DFT results

According to SCAN, GeSi<sub>3</sub> (P3m1) (-1.5% uniaxial strain along [0001]) has a calculated band gap of 0.53 eV.
According to GGA-PBE, CaCuP (P6<sub>3</sub>/mmc) has a calculated band gap of 0.00 eV. Measurements on CaCuP (hexagonal, planar Cu-P sheets, P63/mmc) find a band gap of 0.9 eV (film, optical transmission and reflection).
At the HSE06@PBE level, caesium hexafluorogermanate (Fm-3m) shows a calculated band gap of 8.69 eV.
According to GGA-PBEsol, chalcopyrite copper aluminium disulphide has a calculated band gap of 1.76 eV. As measured, it has a band gap of 3.5 eV (chalcopyrite, direct).
At the HSE06@PBE level, monoclinic zirconium(IV) oxide shows a calculated band gap of 5.58 eV. In the lab, it shows a band gap of 5.5 eV.
According to HSE, graphite (carbon) (P6<sub>3</sub>/mmc) (+1% biaxial strain in the (0001) plane) has a calculated band gap of 0.00 eV. Experimentally, unstrained C (graphite, P63/mmc) has a band gap of 0.0 eV (0 K).
At the LAK level, rock salt potassium bromide shows a calculated band gap of 5.06 eV. Experimentally, it has a band gap of 7.4 eV.
At the GGA-PBE level, cubic titanium(IV) carbide (at 12 GPa) shows a calculated band gap of 0.00 eV.
According to GW (G0W0@PBE), zinc blende boron monophosphide (F-43m) (at 5 GPa) has a calculated band gap of 1.88 eV. In experiments on BP (adamantine, F-43m) at ambient pressure, the band gap is 2.0 eV (300 K).
At the HSE06@PBE level, ZrSiO4 (I41/amd) shows a calculated band gap of 6.89 eV. Experimentally, it has a band gap of 6.5 eV (body-centred tetragonal, approximate experimental value).
At the PBE+D3(BJ) level, strontiofluorite (strontium difluoride) shows a calculated band gap of 6.89 eV.
According to GGA-PBEsol, fluorite-type Ga<sub>2</sub>Pt (Fm-3m) (+2.25% shear strain between [110] and [001]) has a calculated band gap of 0.00 eV. When unstrained Ga2Pt (CaF2 type, Fm-3m) is measured, the band gap is 0 eV (a metal, no gap).
At the GGA-PBEsol level, hexagonal diamond elemental silicon (P6<sub>3</sub>/mmc) (+2.25% shear strain between [1-100] and [11-20]) (remark: doubtful: the gap is so narrow that the bands may be crossed or inverted) shows a calculated band gap of 0.05 eV. In the lab, unstrained Si (4-layer polytype, P63/mmc) shows a band gap of 1.2 eV (optical transmission).
At the revTPSS level, rock salt barium monosulfide (at 3 GPa) shows a calculated band gap of 2.14 eV. As measured, BaS (Fm-3m) at ambient pressure has a band gap of 4.0 eV.
According to r²SCAN, AlGaSb<sub>2</sub> (P-4m2) (+1.2% biaxial strain in the (001) plane) has a calculated band gap of 0.61 eV.
According to r²SCAN, ScCuSn (F-43m) has a calculated band gap of 0.00 eV.
At the HSE06@PBE level, AsKZn (P6<sub>3</sub>/mmc) shows a calculated band gap of 1.22 eV.
According to HSE, CaF<sub>3</sub>Li (Pm-3m) has a calculated band gap of 9.33 eV.
According to GW (G0W0@PBE), rock-salt SrS (Fm-3m) (at 6 GPa) has a calculated band gap of 3.58 eV. When SrS (Fm-3m) at ambient pressure is measured, the band gap is 4.32 eV (an indirect gap, at an unstated temperature).
At the r²SCAN level, BInP<sub>2</sub> (P3m1) shows a calculated band gap of 0.00 eV.
According to TPSS, rock salt zirconium monoboride has a calculated band gap of 0.00 eV. When it is measured, the band gap is 0 eV (cubic, a metal, no gap).
According to GLLB-SC, MgPbSe<sub>2</sub> (R-3m) has a calculated band gap of 1.49 eV.
At the r²SCAN level, Mg<sub>2</sub>Sb<sub>2</sub>Sr (P-3m1) (-1% biaxial strain in the (0001) plane) shows a calculated band gap of 1.32 eV.
At the GW (G0W0@PBE) level, aluminum trihydride (R-3c) shows a calculated band gap of 4.50 eV. As measured, AlH3 (R-3c) has an optical gap of 3.72 eV (powder, UV-vis diffuse reflectance absorption edge).